Calculated properties

* BaZnOS (space group Cmcm): optB88-vdW volume 20.0 Å^3/atom; vs observed: volume 19.47 Å³/atom (240 K, diffraction)
* TaHfCo$_3$Ga (space group No. 187): PBE volume 13.8 Å^3/atom
* Ge$_3$C (space group No. 156): PBEsol volume 17.1 Å^3/atom
* PdNiAgIn$_2$ (space group No. 156): SevenNet-0 (machine-learned potential) volume 18.5 Å^3/atom
* anatase TiO2 (space group I41/amd): r2SCAN+rVV10 volume 11.3 Å^3/atom; vs observed: volume 11.36 Å³/atom (diffraction)
* B2 CoFe (space group Pm-3m): PBEsol volume 11.1 Å^3/atom; vs observed: volume 11.66 Å³/atom (diffraction)
* Co$_2$SbAsSe$_2$ (space group No. 4): PBEsol volume 16.4 Å^3/atom
* In2Ga2AlP5 (space group Cm): PBEsol volume 22.1 Å^3/atom
* Ga3AlAs2Bi2 (space group Cm): PET-MAD-S 1.6+D3(BJ) (machine-learned potential) volume 26.7 Å^3/atom
* Ru4GeSi (space group Pmn21): MACE-MPA-0 (machine-learned potential) volume 13.6 Å^3/atom
* double perovskite Cs2AgInF6 (space group Fm-3m): PET-MAD-S 1.6 (machine-learned potential) volume 18.6 Å^3/atom
* Fe$_3$Ni$_5$ (space group No. 10): PET-OMat-S (machine-learned potential) volume 10.5 Å^3/atom
* ordered W$_{0.75}$Mo$_{0.25}$N (space group No. 31): r2SCAN volume 10.2 Å^3/atom
* TiSiGe (space group No. 12): PBEsol volume 14.8 Å^3/atom
* potassium hexaiodorhenate (space group No. 225): SevenNet-0 (machine-learned potential) volume 41.4 Å^3/atom; vs observed: K2ReI6 (Pc): volume 38.75 Å³/atom (295 K, diffraction)
* Rb2Sn2O3 (space group R-3m): PBEsol volume 23.2 Å^3/atom; vs observed: volume 23.07 Å³/atom (diffraction)
* Cd5Se2Te3 (space group Cm): PBE volume 33.6 Å^3/atom
* alumina (space group No. 160): r2SCAN volume 9.0 Å^3/atom; vs observed: Al2O3 (R-3c): volume 8.47 Å³/atom (diffraction)
* Na$_3$AlGeSe (space group No. 46): PET-OMat-S (machine-learned potential) volume 25.7 Å^3/atom
* β-Ga2O3 (space group C2/m): MACE-MPA-0+D3(BJ) (machine-learned potential) volume 10.7 Å^3/atom; vs observed: volume 10.44 Å³/atom (273 K, diffraction)
* hafnon (hafnium silicate): r2SCAN volume 10.7 Å^3/atom; vs observed: volume 10.73 Å³/atom (diffraction)
* CGeSi$_4$ (space group No. 44): PET-OMAD-S (machine-learned potential) volume 16.6 Å^3/atom
* In (space group I4/mmm): PBE volume 27.7 Å^3/atom; vs observed: volume 25.49 Å³/atom (diffraction)
* rutile magnesium fluoride (space group No. 136): r2SCAN volume 10.8 Å^3/atom; vs observed: volume 10.73 Å³/atom (diffraction)
* ordered Hf$_{0.5}$Ti$_{0.5}$O$_2$ (space group No. 88): PBEsol volume 10.4 Å^3/atom
* ScNbSi$_2$ (space group No. 31): PET-OMat-S+D3(BJ) (machine-learned potential) volume 16.0 Å^3/atom
* L21 Ru$_2$FeSn: PBEsol volume 14.5 Å^3/atom; vs observed: volume 14.91 Å³/atom (diffraction)
* La$_2$Ag$_4$MgIn (space group No. 123): PBE volume 24.0 Å^3/atom
* Cd$_4$ZnHgTe$_6$ (space group No. 6): Stillinger-Weber (force field) volume 32.9 Å^3/atom
* zinc-blende aluminum phosphide (space group No. 216): r2SCAN+D3(BJ) volume 20.2 Å^3/atom
* In3Ga3P5Sb (space group Pm): PET-OMat-S (machine-learned potential) volume 25.0 Å^3/atom
* In5Al3P2Sb6 (space group Pm): PBEsol volume 29.9 Å^3/atom